First-principles data

When tetragonal Mg5SSe4 (I4/mmm, No. 139) (-0.75% isotropic strain within the (001) plane) is calculated with r2SCAN, the strain energy E_s is 1.034 meV atom⁻¹ and the mean in-plane stress (negative in compression) is -1.131 GPa.
We ran HSE06 on HfPd (P4/nmm) and found that its volume is 18.3 A^3/atom.
We ran rSCAN on wurtzite SiC (ε = +2.4% along [1-100], all other strain components zero) and found that its strain energy E_s is 9.490 meV atom⁻¹ and its axial stress under uniaxial loading (tensile positive) is 12.29 GPa.
When In3Al2P4Sb (Imm2) (+0.8% uniaxial strain along [100]) is calculated with r2SCAN, the volume is 25.3 A^3/atom.
When orthorhombic HgCd3O4 (Pmmm, No. 47) is calculated with LDA, the volume is 13.0 A^3/atom.
When monoclinic K3CrMo2O6 (C2/m, No. 12) is calculated with PET-OMat-S (machine-learned potential) (remark: not the ground state; doubtful: it relaxed to a cell whose proportions differ from the given one's by over 8%), the volume is 13.9 A^3/atom.
When rhombohedral MgZnO2 (R3m, No. 160) (under biaxial strain of +2% in the (0001) plane, other dimensions fixed) is calculated with LDA, the electron effective mass is 0.24 mₑ.
We ran LDA on RbHO (Cmc21) and found that its theoretical E_g^dir is 3.413 eV.
We ran MACE-MPA-0 (machine-learned potential) on Sc2RuIr (Cmmm) and found that its volume is 16.6 A^3/atom.
When monoclinic Nb2Pd (C2/m, No. 12) is calculated with r2SCAN, the density of states within about 0.4 eV of the Fermi energy is 0.732 states/eV per atom.
When wurtzite InN (+1.5% shear, axes [1-100] and [0001]) is calculated with GFN1-xTB (tight binding) (remark: without LO-TO splitting), the top zone-centre optical mode is 432 cm-1. When InN (F-43m) is measured, the highest zone-centre phonon is 457 cm⁻¹ (film, Raman scattering).
We ran PBEsol on trigonal CsRb2Cl3 (P-3m1, No. 164) and found that its volume is 37.0 A^3/atom.
When trigonal ZnTe (P3m1, No. 156) is calculated with CHGNet 0.3.0+D3(BJ) (machine-learned potential) (remark: without LO-TO splitting), the top zone-centre optical mode is 163 cm-1. Experiment gives ZnTe (zinc blende, F-43m) a highest zone-centre phonon of 177 cm⁻¹ (single crystal, 300 K, off-resonance Raman).
When hexagonal SrNi2In3 (P6/mmm, No. 191) is calculated with r2SCAN, the volume is 21.0 A^3/atom.
We ran vdW-DF-C09 on IrCu2 (P-3m1) and found that its theoretical VBM–CBM gap is 0.00 eV.
When tetragonal PbGeP2 (I-42d, No. 122) is calculated with r2SCAN+SOC, the density of states within about 0.2 eV of the Fermi energy is 0.034 states/eV per atom.
When hexagonal YSi2 (uniaxial strain ε = +2.4% along [1-100]) is calculated with AM05, the density of states within about 0.2 eV of the Fermi energy is 0.537 states/eV per atom and the Fermi velocity averaged over the Fermi surface is 6.948 10⁵ m/s.
When rhombohedral RbScC2O6 (R-3, No. 148) is calculated with r2SCAN, the formation energy per atom is -2.29 eV/atom.
When monoclinic CaPb2SnTe4 (P2/m, No. 10) is calculated with r2SCAN (remark: doubtful), the hole effective mass m_h* harmonically averaged over directions is 0.092 mₑ.
We ran LDA+U on CeFe2Si2 (I4/mmm) and found that its volume is 14.5 A^3/atom.
We ran mBEEF on tetragonal B2NP (P-4m2, No. 115) and found that its volume is 8.5 A^3/atom.
We ran r2SCAN on chalcopyrite ZnGeP2 (I-42d) (+1% biaxial strain in the (110) plane, other dimensions held) and found that its static dielectric constant is 12.4. In the lab, unstrained ZnGeP2 (chalcopyrite, I-42d) shows a static permittivity of 11.48.
We ran HSE06+D3(BJ) on trigonal ZrP2O6F2 (P-3m1, No. 164) (+3% isotropic strain within the (0001) plane) and found that its theoretical E_g^dir is 5.668 eV, its strain energy E_s is 14.60 meV atom⁻¹ and its mean in-plane stress (negative in compression) is 5.870 GPa.
We ran MACE-MPA-0 (machine-learned potential) on tetragonal ZrTaNbRu3 (P4mm, No. 99) and found that its arithmetic mean of the Voigt and Reuss shear moduli is 48.34 GPa, its E_Hill is 133.9 GPa, its C11 is 262.2 GPa, its C12 is 140.9 GPa, its C13 is 165.4 GPa and its C33 is 295.6 GPa.
We ran r2SCAN+D3(BJ)-ATM on CaMgC3 (Pmn21) and found that its volume is 14.4 A^3/atom.
We ran PBEsol on cubic W (Im-3m, No. 229) (ε = +1% along [111], all other strain components zero) and found that its basal-plane ρλ is 7.978 10⁻¹⁶ Ω m², its ρ_0 × λ (∥ c) is 8.136 10⁻¹⁶ Ω m², its strain energy E_s is 2.417 meV atom⁻¹ and its axial stress under uniaxial loading (tensile positive) is 4.879 GPa.
We ran r2SCAN on MgHg4SeTe4 (Imm2) and found that its lowest ω_opt(Γ) (< 0 if imaginary) is 13.24 cm-1.
We ran HSE06 on monoclinic Cu2MgIn2Se5 (Cm, No. 8) and found that its theoretical E_g^dir is 0.900 eV.
We ran LDA on orthorhombic ScNi4Pb (Cmmm, No. 65) (remark: without LO-TO splitting) and found that its top zone-centre optical mode is 346 cm-1.
We ran r2SCAN+D3(BJ) on MgTe (R-3m) (-1% uniaxial strain along [11-20]) and found that its volume is 32.7 A^3/atom. Experiment gives unstrained MgTe (P63mc) a volume of 32.42 Å³/atom (diffraction).
When trigonal WTaSi2C4 (P3m1, No. 156) is calculated with HISS, the density of states within about 0.2 eV of the Fermi energy is 0.268 states/eV per atom.
We ran r2SCAN on Cr3Si-type Nb3Si and found that its volume is 16.6 A^3/atom. Experimentally, Nb3Si (Pm-3m) has a volume of 18.79 Å³/atom (diffraction).